Computed values

* AuSeCl (space group P-1): r²SCAN+rVV10 (remark: doubtful) hole eff. mass (directional harmonic avg.) 1.563 m_e
* NbSi₄VW₂ (space group Pmm2, orthorhombic): DFT-LDA DOS within ~0.2 eV of EF 0.564 states/eV per atom
* AlGaN₅Sc₃ (space group I4mm, tetragonal): PET-OMat-S (machine-learned potential) mean atomic volume 10.7 Å³/atom
* Pb₆S₅Te (space group C2/m, monoclinic): SevenNet-0 (machine-learned potential) mean atomic volume 28.5 Å³/atom
* anticotunnite Li₂S, -1% biaxial strain parallel to (100): DFT (PBEsol) ΔE vs. the undeformed cell 0.952 meV per atom, direction-averaged in-plane stress σip (positive for tension) -1.108 GPa
* MgHg3Se3Te (space group P3m1): MACE-MPA-0 (machine-learned potential) bulk modulus K 39 GPa
* Bi2O2Se (space group I4/mmm), at 10 GPa: r2SCAN meta-GGA mean atomic volume 17.0 Å³/atom [experiment: Bi2O2Se (I4/mmm) at ambient pressure: volume 18.49 Å³/atom (diffraction)]
* Se₃TeZr₄ (space group I4mm, tetragonal): HSE06+D3(BJ) formation enthalpy -1.40 eV atom⁻¹
* HfS₂Se₄Te₂Zr₃ (space group Cm, monoclinic): HSE06+D3(BJ) (remark: doubtful: the gap is so narrow that the bands may be crossed or inverted) theoretical VBM–CBM gap 0.10 eV
* Al₂NbRh₃ (space group P4/mmm, tetragonal): WC DOS within ~0.2 eV of EF 0.347 states/eV per atom
* Cs₃Li₃Sb₂ (space group R-3m, rhombohedral): DFT (PBEsol) lowest Γ-point phonon frequency excluding acoustic modes (imaginary reported as negative) 31.53 cm⁻¹, average high-frequency dielectric constant 6.341, n∞ (orientational average) 2.518
* LaLuS2F2 (space group C2/m): DFT (PBEsol) CBM effective mass 0.42 m_e
* ZrPtS2Te2 (space group P3m1): rVV10 lowest Γ-point phonon frequency excluding acoustic modes (imaginary reported as negative) 21.27 cm⁻¹
* AtH₂Na₃ (space group I4/mmm, tetragonal), +2% biaxial strain parallel to (001): DFT (PBEsol) mean atomic volume 21.4 Å³/atom
* Pb₇Sn₃ (space group C2/m, monoclinic): r2SCAN meta-GGA mean atomic volume 30.1 Å³/atom
* PtS₄Se₂V₂ (space group C2/m, monoclinic): HSE06+D3(BJ) DOS within ~0.2 eV of EF 0.144 states/eV per atom
* AlTi₂ (space group P6₃/mmc, hexagonal): AM05 DOS within ~0.2 eV of EF 1.131 states/eV per atom
* CaCu₂Pb₂Sc (space group P-3m1, trigonal), +1.5% biaxial strain parallel to (0001): HSE06 hybrid DFT (remark: doubtful) ΔE vs. the undeformed cell 4.584 meV per atom
* AlN₄Sc₂Y (space group R3m, rhombohedral): EV93 hole eff. mass (directional harmonic avg.) 0.429 m_e
* Ga₆SSe₅ (space group P3m1, trigonal), ε_[1-100] = +0.8%, uniaxial: HSE06+D3(BJ) theoretical smallest valence-to-conduction band gap at the same k-point 1.769 eV, ΔE vs. the undeformed cell 0.458 meV per atom, applied uniaxial stress (σ > 0 for tension) 0.787 GPa
* IrRuSi₂ (space group Pmn2₁, orthorhombic): PET-OMat-S (machine-learned potential) bulk modulus K 221 GPa
* Hg₃Te₄Zn (space group Amm2, orthorhombic): DFT-LDA mean atomic volume 34.0 Å³/atom
* Pd7Cd (space group Fm-3m): PET-MAD-S 1.6 (machine-learned potential) Voigt–Reuss–Hill shear modulus 44.27 GPa, Hill-averaged Young's modulus 121.5 GPa, stiffness matrix element C11 191.9 GPa, stiffness matrix element C12 142.6 GPa, stiffness matrix element C44 65.46 GPa, Poisson's ratio (Hill) 0.373
* BaGeNi (space group P4/nmm, tetragonal): DFT (PBEsol) Poisson's ratio (Hill) 0.249, longitudinal wave speed cL in a polycrystal 2.680 km s⁻¹, shear sound speed (polycrystalline) 1.550 km s⁻¹, θD from elastic constants 171.6 K